WMnO4 (space group Cmcm) | r²SCAN (remark: not the ground state) | theoretical bandgap energy 2.04 eV
Pt2Ge2TeSe (space group P21, monoclinic), 4/4 SL | HSE06 | theoretical bandgap energy 0.79 eV
Cu2LaMg (space group P63/mmc, hexagonal) | PBEsol+SOC | theoretical bandgap energy 0.00 eV
V8WMo (space group P4/m, tetragonal), 1/1 SL | EV93 | theoretical bandgap energy 0.00 eV
SnCr6Ge (space group P-6m2, hexagonal), 1/1 SL | PBEsol | theoretical bandgap energy 0.00 eV
NiCuO2 (space group Pmmm, orthorhombic), 1/1 SL | HSE06 | theoretical bandgap energy 0.00 eV [lab value: NiCuO2 (phase not stated): band gap 2.4 eV (sol-gel film on p-Si)]
CdAg2AuSc4 (space group R-3m, rhombohedral) | optB88-vdW | theoretical bandgap energy 0.00 eV
CdPbAsP (space group P-4), 2 + 2 superlattice | HSE06 | theoretical bandgap energy 0.00 eV
Sc3AsS2 (space group Immm, orthorhombic) | PBEsol | theoretical bandgap energy 0.00 eV
post-perovskite IrCaO3 | HSE06 | theoretical bandgap energy 0.00 eV [lab value: band gap 0.34 eV (post-perovskite, resistivity)]
Pt2Ag3Ti3 (space group R-3m, rhombohedral), 1/1 SL | HSE06 | theoretical bandgap energy 0.00 eV
SnMgO3 (space group Cmcm, orthorhombic) | HSE06 | theoretical bandgap energy 3.85 eV [lab value: SnMgO3 (phase not stated): optical gap 3.38 eV (film, direct allowed, spray-deposited from 1:1 Mg:Sn solution, annealed at 500 C, Tauc plot)]
HfFeIrAl (space group F-43m) | HSE06 | theoretical bandgap energy 1.52 eV
CsNiCl3-type CdCsBr3 | r²SCAN | theoretical bandgap energy 3.59 eV [lab value: optical gap 4.1 eV (experimental value quoted from earlier work)]
CuIrRuNb (space group Pmmm, orthorhombic) | LDA | theoretical bandgap energy 0.00 eV
Pt2B (space group P4/mmm) | r²SCAN | theoretical bandgap energy 0.00 eV
GdLuTi4Ir4 (space group P4/mmm), 1 + 1 superlattice | HSE06 | theoretical bandgap energy 0.00 eV
CuNi3Ca2Ge2 (space group P3m1, trigonal) | HSE06 | theoretical bandgap energy 0.00 eV
Cu5RhMo2 (space group Amm2, orthorhombic) | HSE06 | theoretical bandgap energy 0.00 eV
TiTaRe2Mo2 (space group Imm2), 1 + 1 superlattice | r2SCAN+rVV10 | theoretical bandgap energy 0.00 eV
SnCa6GeO2 (space group Pmma, orthorhombic), 2/2 SL | SOGGA (remark: doubtful) | theoretical bandgap energy 0.00 eV
PbLi2PH (space group Cmcm, orthorhombic) | HSE06 | theoretical bandgap energy 0.00 eV
wolframite-type NbGaO4 | LAK | theoretical bandgap energy 3.80 eV
LaYTa2O8 (space group P2/c), 2 + 2 superlattice | HSE06 | theoretical bandgap energy 5.58 eV
Mg2C3 (space group C2/m) | vdW-DF2 | theoretical bandgap energy 1.55 eV
Ta2ZrHfGe2 (space group I4mm, tetragonal) | PBEsol | theoretical bandgap energy 0.00 eV
Y2SeSF2 (space group P2/m, monoclinic), 1/1 SL | HSE06 | theoretical bandgap energy 3.50 eV
Cd2MgCaBa2Sb2As2 (space group Cm, monoclinic) | HLE16 | theoretical bandgap energy 1.12 eV
PbSnCa2AsP (space group P4mm, tetragonal), 1/1 SL | HSE06 | theoretical bandgap energy 0.00 eV
Ga2Co2Mn2TiZr (space group P-4m2, tetragonal), 2/2 SL | PBEsol+DMFT | theoretical bandgap energy 0.00 eV
ZrTiMn2Co2 (space group Imm2), 1 + 1 superlattice | PBEsol+DMFT | theoretical bandgap energy 0.00 eV
ScYN2 (space group P4/nmm, tetragonal), 2/2 SL | r²SCAN | theoretical bandgap energy 0.46 eV